{"compound": "boron nitride (BN)", "space_group": "No. 42", "experiment": "BN (hexagonal (h-BN), P63/mmc): smallest direct gap 6.45 eV (film, doped, 300 K, photocurrent excitation spectroscopy)", "method": "DD-PBE0", "computed direct gap Eg,dir [eV]": 6.760}
{"compound": "sodium tin trichloride (NaSnCl3)", "space_group": "No. 161", "method": "PET-MAD-S 1.6 (machine-learned potential)", "bulk modulus [GPa]": 8}
{"compound": "Ni8Sn", "space_group": "I4/mmm", "method": "DFT-LDA", "remark": "doubtful", "volume [Å^3/atom]": 10.9}
{"compound": "Ir3Cu", "space_group": "Pmmm", "method": "HSE03", "computed VBM–CBM gap [eV]": 0.00}
{"compound": "intermetallic Ti4MoAl", "space_group": "No. 123", "system": "at the lattice parameters of V4MoAl", "method": "HSE06 hybrid DFT", "computed VBM–CBM gap [eV]": 0.00}
{"compound": "Nb3S2", "space_group": "I4/mmm", "method": "HSE06+D3(BJ)", "enthalpy of formation [eV atom⁻¹]": -1.00}
{"compound": "K5AuI3Br", "space_group": "No. 8", "method": "WC", "remark": "doubtful: it includes the strain energy of another functional's geometry", "ΔH_mix relative to K5AuI4 (C2/m) and K5AuBr4 (C2/m) [meV atom⁻¹]": 2.816}
{"compound": "Li3BaSr2P3 (lithium barium strontium phosphide)", "space_group": "No. 155", "method": "DFT (PBEsol)", "remark": "doubtful", "total (electronic + ionic) dielectric constant": 22.7}
{"compound": "MoRu2Si (molybdenum ruthenium silicide)", "space_group": "No. 123", "method": "DFT-LDA", "D(E) averaged from about 0.2 eV below to about 0.2 eV above EF [states/eV per atom]": 0.588, "mean Fermi velocity ⟨vF⟩ [10⁵ m/s]": 5.283, "isotropic shear modulus μ (Hill approximation) [GPa]": 152.1, "aggregate Young's modulus Y (VRH) [GPa]": 392.2, "single-crystal elastic constant C11 [GPa]": 549.9, "single-crystal elastic constant C12 [GPa]": 143.9}
{"compound": "YScGa2N4", "space_group": "C2/m", "system": "on the lattice of YScIn2N4", "method": "N12-SX", "computed direct gap Eg,dir [eV]": 2.529}
{"compound": "In3BN2P2", "space_group": "P-4m2", "system": "-1.5% biaxial strain in the (001) plane", "method": "r2SCAN meta-GGA", "minimum optical phonon frequency ω_min at the Γ point (imaginary modes negative) [cm⁻¹]": 70.23}
{"compound": "Al2Sn4O11 (aluminum tin oxide)", "space_group": "No. 2", "method": "PBEsol+D3(BJ)", "remark": "doubtful: it includes the strain energy of another functional's geometry", "enthalpy of formation [eV atom⁻¹]": -2.06}
{"compound": "ordered Cs0.5K0.5CdAs", "space_group": "No. 164", "method": "HSE06 hybrid DFT", "computed VBM–CBM gap [eV]": 0.49}
{"compound": "ordered In0.75Al0.25As", "space_group": "No. 160", "system": "[11-20] axis strained uniaxially by +2.4%", "method": "DFT (PBEsol)", "minimum optical phonon frequency ω_min at the Γ point (imaginary modes negative) [cm⁻¹]": 35.15}
{"compound": "lithium orthotantalate (Li3TaO4)", "space_group": "No. 12", "system": "-2% (001) biaxial strain", "method": "DFT (PBEsol)", "minimum optical phonon frequency ω_min at the Γ point (imaginary modes negative) [cm⁻¹]": 119.1, "average high-frequency dielectric constant": 4.067, "polarization-averaged long-wavelength refractive index": 2.017}
{"compound": "In4As3Bi", "space_group": "No. 215", "method": "GFN1-xTB (tight binding)", "minimum optical phonon frequency ω_min at the Γ point (imaginary modes negative) [cm⁻¹]": 11.65}
{"compound": "intermetallic ZrMo4", "space_group": "No. 166", "method": "DFT (PBEsol)", "D(E) averaged from about 0.2 eV below to about 0.2 eV above EF [states/eV per atom]": 0.568}
{"compound": "intermetallic Mn7Al2", "space_group": "No. 164", "method": "DFT (PBEsol)", "remark": "doubtful", "net spin moment [μ_B/atom]": 0.26}
{"compound": "intermetallic HfPb2", "space_group": "No. 129", "system": "at the lattice parameters of HfSb2", "method": "revTPSS", "D(E) averaged from about 0.2 eV below to about 0.2 eV above EF [states/eV per atom]": 0.625}
{"compound": "intermetallic Ta2MoAu", "space_group": "No. 225", "method": "r2SCAN meta-GGA", "ρ [g/cm3]": 15.82, "average nearest-neighbor distance [Å]": 2.815, "lattice parameter along the a axis [Å]": 6.502, "average Ta-site bond length (8 nearest neighbors) [Å]": 2.815}
{"compound": "Rb5KSOTe", "space_group": "No. 99", "method": "DFT (PBEsol)", "remark": "doubtful", "average high-frequency dielectric constant": 3.284, "polarization-averaged long-wavelength refractive index": 1.812}
{"compound": "Sc2InAl3N6 (scandium indium aluminum nitride)", "space_group": "No. 156", "system": "at the lattice parameters of Sc2GaAl3N6", "method": "HSE06+BSE", "index of refraction at 589 nm (excitons included)": 2.673}
{"compound": "Ge3Si2C", "space_group": "I-4m2", "method": "DFT (PBEsol)", "D(E) averaged from about 0.2 eV below to about 0.2 eV above EF [states/eV per atom]": 0.056, "isotropic shear modulus μ (Hill approximation) [GPa]": 63.54, "aggregate Young's modulus Y (VRH) [GPa]": 156.8, "single-crystal elastic constant C11 [GPa]": 180.2, "single-crystal elastic constant C12 [GPa]": 47.19, "single-crystal elastic constant C13 [GPa]": 64.55}
{"compound": "B5P2As2Sb", "space_group": "Imm2", "method": "DFT (PBEsol)", "remark": "doubtful", "mh* (harmonic average over directions) [m₀]": 0.324}